DFT results

Mo3SiO8 (space group P3m1)
functional: r²SCAN
energy of formation: -2.21 eV/atom

Rb2FeO(PO4) (space group Cc, no. 9)
functional: r2SCAN+U
volume: 18.1 Å³/atom

SrCuSF (space group P4/nmm, no. 129)
functional: r²SCAN
volume: 16.8 Å³/atom
observed: volume = 16.94 Å³/atom (diffraction)

CsRbNa2H4 (space group Cmc21, no. 36)
functional: r²SCAN
volume: 23.7 Å³/atom

Sr3TiO5 (space group P4/mmm)
functional: r²SCAN
net moment: 0.00 μB/atom

Mg4Mn5(AsO4)6 (space group P21/c, no. 14)
functional: r2SCAN+U
volume: 12.6 Å³/atom

Na2SiSe3 (space group C2/m, no. 12)
functional: HSE06
calculated band gap: 3.45 eV

La2CrO6 (space group C2/c, no. 15)
functional: r²SCAN
density: 5.51 g/cm³
energy above competing phases: -101 meV/atom
cohesive energy: 6.19 eV/atom

NaSrCuC4 (space group R3m, no. 160)
functional: DD-r2SCANH with spin-orbit coupling
excess of the least direct gap over the band gap by DD-r2SCANH: 0.10 eV

Y2Th2O7 (space group R-3m, no. 166)
functional: r²SCAN
density: 8.03 g/cm³
energy above competing phases: 71 meV/atom
cohesive energy: 7.61 eV/atom

CrNi2B4 (space group P42/mmc, no. 131)
functional: r²SCAN
calculated band gap: 0.00 eV

IrO2F2 (space group Fdd2)
functional: r²SCAN
volume: 11.8 Å³/atom

CsHS (space group P4/nmm, no. 129)
functional: r²SCAN
net moment: 0.00 μB/atom

Ca2Pt9B5 (space group P3m1, no. 156)
functional: r²SCAN
density: 12.87 g/cm³
cohesive energy: 5.95 eV/atom
states at Fermi level: 0.40 per eV per atom

beta-Ni(OH)2
functional: GGA-PBE
energy of formation: -0.83 eV/atom
observed: formation enthalpy = -129.1 kcal/mol, or -1.12 eV/atom (298 K, EMF and calorimetry)

NaF2(BF4) (space group P-1, no. 2)
functional: r²SCAN
volume: 13.4 Å³/atom

Gd2NiGe2 (space group C2/m, no. 12)
functional: r²SCAN
remark: the magnetic order is undecided
net moment: 0.00 μB/atom

LiLa2RhO6 (space group P21/c, no. 14)
functional: r²SCAN
energy of formation: -2.54 eV/atom

Mg5ZnAs4 (space group Pm, no. 6)
functional: r2SCAN+rVV10
net moment: 0.00 μB/atom

CsGa4As3Se2 (space group P-4m2)
functional: r2SCAN+rVV10
energy of formation: -0.70 eV/atom

BaAl2Ge2 (space group I4/mmm, no. 139)
functional: GGA-PBE
density: 4.70 g/cm³
energy above competing phases: 7 meV/atom
cohesive energy: 3.65 eV/atom
states at Fermi level: 0.20 per eV per atom

V2O3 (space group Ibca, no. 73)
functional: r2SCAN+U
density: 4.78 g/cm³
energy above competing phases: -45 meV/atom
observed: V2O3 (R-3c): density = 4.87 g/cm³ (293 K)

MnNi2Be (space group Fm-3m, no. 225)
functional: r²SCAN
density: 7.09 g/cm³
energy above competing phases: 87 meV/atom
cohesive energy: 4.37 eV/atom
states at Fermi level: 0.27 per eV per atom

CdSnP2 chalcopyrite
functional: HSE06
calculated band gap: 1.20 eV
observed: band gap = 1.16 eV (300 K, reflectance spectra)